When Ge$_{2}$SnMgO$_{4}$ [P4mm] (pressure: 3 GPa) is calculated with DFT (LDA), the volume is 13.5 Å³ per atom. We ran SevenNet-l3i5 (machine-learned potential) on ScInAlN$_{3}$ [Imm2] and found that its volume is 11.1 Å³ per atom. We ran DFT-r2SCAN on LiAg2Ge [Fm-3m] and found that its volume is 16.1 Å³ per atom. As measured, it has a volume of 15.82 Å³/atom (diffraction). We ran SevenNet-0+D3(BJ) (machine-learned potential) on tetragonal strontium tin oxide [I4/mcm] and found that its volume is 13.5 Å³ per atom. Experimentally, SrSnO3 (Pnma) has a volume of 13.07 Å³/atom (diffraction). We ran DFT-PBEsol on PdCo$_{11}$ [Pmm2] (pressure: 10 GPa) and found that its volume is 10.3 Å³ per atom. We ran DFT-PBE on ordered Hf$_{0.25}$Zr$_{0.25}$Ti$_{0.5}$Si$_{2}$ [Cm] (pressure: 4 GPa) and found that its volume is 15.0 Å³ per atom. We ran DFT-PBEsol on ferrous telluride [P6$_{3}$/mmc] and found that its volume is 17.3 Å³ per atom. Measurements on it find a volume of 17.67 Å³/atom (diffraction). When ordered In$_{0.2}$Ga$_{0.8}$N [R3m] (under biaxial strain of -3% in the (0001) plane) is calculated with GFN1-xTB (tight binding), the volume is 13.1 Å³ per atom. When TaNb$_{2}$ [Fmmm] (under biaxial strain of -0.8% in the (001) plane) is calculated with DFT-PBE, the volume is 18.1 Å³ per atom. We ran PBE+U on lithium chromium diphosphate [P2$_{1}$] and found that its volume is 12.0 Å³ per atom. In experiments on it, the volume is 11.33 Å³/atom (295 K, diffraction). When LiBiV4O12 [P-1] (at 2.5 GPa) is calculated with DFT-r2SCAN, the volume is 11.5 Å³ per atom. We ran DFT-r2SCAN on cubic perovskite lanthanum aluminium oxide (uniaxial [111] strain of -1.6%) and found that its volume is 10.7 Å³ per atom. Experimentally, unstrained LaAlO3 (Pm-3m) has a volume of 11.08 Å³/atom (diffraction). We ran DFT-PBE on Pb$_{2}$AlTaO$_{6}$ [P4/mmm] and found that its volume is 12.6 Å³ per atom. We ran PET-MAD-S 1.6 (machine-learned potential) on GeSb$_{2}$Se$_{2}$Te$_{2}$ [I$\bar{4}$m2] and found that its volume is 29.6 Å³ per atom. We ran DFT-PBEsol on ordered Sn$_{0.1}$Ge$_{0.9}$ [Imm2] and found that its volume is 24.6 Å³ per atom. When w-boron nitride [P6$_{3}$mc] is calculated with PET-OMat-S+D3(BJ) (machine-learned potential), the volume is 5.9 Å³ per atom. Measurements on BN (F-43m) find a volume of 5.91 Å³/atom (diffraction). We ran PET-OMat-S (machine-learned potential) on In$_{2}$Ga$_{4}$As$_{5}$Sb [P3m1] (uniaxial [11$\bar{2}$0] strain of +2%) and found that its volume is 27.0 Å³ per atom. When ordered W$_{0.5}$Mo$_{0.5}$S$_{1.5}$Se$_{0.5}$ [Cm] is calculated with r2SCAN+D3(BJ), the volume is 18.6 Å³ per atom. When Hg2ZnS2Se [P3m1] is calculated with r2SCAN+rVV10, the volume is 24.4 Å³ per atom. When tetrairon mononitride [Pm$\bar{3}$m] is calculated with DFT-PBE (remark: doubtful), the volume is 10.9 Å³ per atom. Experimentally, Fe4N (P-43m) has a volume of 10.89 Å³/atom (diffraction). When Hg2Cd4Se5Te [P3m1] is calculated with DFT-r2SCAN, the volume is 30.2 Å³ per atom. We ran SevenNet-l3i5 (machine-learned potential) on W$_{2}$Re [Fmmm] and found that its volume is 15.9 Å³ per atom. When diindium monoxide [Pn$\bar{3}$m] is calculated with PET-OMAD-S (machine-learned potential), the volume is 21.4 Å³ per atom. We ran DFT-PBE on ordered Ge$_{0.7}$Si$_{0.3}$ [R3m] and found that its volume is 22.7 Å³ per atom.